Computed values

r²SCAN+rVV10 run on ordered In0.8Ga0.2As [I-4] finished: volume per atom = 27 Å3/atom
the study of doping limits (r²SCAN+rVV10, against HSE06's band edges) run on InIrS3 [R3m] finished: p-type pinning level E_pin − E_VBM = -0.57 eV, n-type doping limit below the conduction band minimum = 0.52 eV
r2SCAN run on Ba2(O2)(OH)2 [C2/m] finished: magnetization M = 0.0 Bohr magnetons per atom
r2SCAN run on FeN3Ta2(10-14) surface [P63/mmc] finished: E_surf = 2.4 J/m^2
r²SCAN, against HSE06's band edges run on Bi2GeO8Te [P2/c], Cl interstitial (Cl_i) finished: defect donor level below the conduction band edge = 1.35 eV, defect acceptor level above the valence band edge = 2.81 eV, energy separation between the deepest defect level and the nearest band edge = 1.35 eV
r2SCAN run on AlRh(010) surface [Pnma] finished: workfunction = 4.2 eV
r2SCAN run on Hf3N5RbZr [R3m] finished: B0 = 175 GPa
r2SCAN run on MgZnAlO2(BO3) [Pmc21] finished: B0 = 188 GPa
r²SCAN+D4 run on PoTe2 [P-3m1] finished: ρ = 7.17 g/cc, energy relative to competing phases = -11 meV per atom
r²SCAN+rVV10 run on O4SiZn2-II(101) surface finished: E_surf = 1.3 J/m^2
r²SCAN+rVV10 run on Bi2Sr4Te(100) surface [I-42d] finished: E_surf = 0.6 J/m^2
r2SCAN run on IrNi3S8 [P-3m1] finished: volume per atom = 17 Å3/atom
r2SCAN run on AuCa2Pd [Fm-3m] finished: B0 = 57 GPa
r2SCAN run on t-AlF3(211) surface finished: E_surf = 1.2 J/m^2
an optimally tuned hybrid with spin-orbit coupling run on MgZnS2 [Pna21] finished: theoretical band gap = 5.0 eV
r2SCAN run on Hg [R-3m], (10-14) surface finished: E_surf = 0.3 J/m^2
r2SCAN run on CaK2Mn4NaO16SrY3 [P1] finished: volume per atom = 12 Å3/atom
PBEsol run on HfO3Pb [Pnma] finished: volume per atom = 14 Å3/atom [measured: HfO3Pb (Pbam): volume 13.97 Å³/atom (diffraction)]
HSEsol run on B15Cu16S32Tc [P-4] finished: volume per atom = 14 Å3/atom
r2SCAN run on Mg3O12S2Se [Pnma] finished: E_f = -1.9 eV/atom
r2SCAN run on Eu2MoO6 [C2/c] finished: magnetization M = 1.3 Bohr magnetons per atom
r2SCAN run on BeHgSe2(103) surface [I-42d] finished: E_surf = 0.4 J/m^2
r²SCAN+U run on LiMg2NiO4 [C2/m] finished: shear modulus G = 111 GPa, Young's modulus (Y) = 269 GPa
r2SCAN run on Ga33O47 [Pm] finished: E_f = -2.0 eV/atom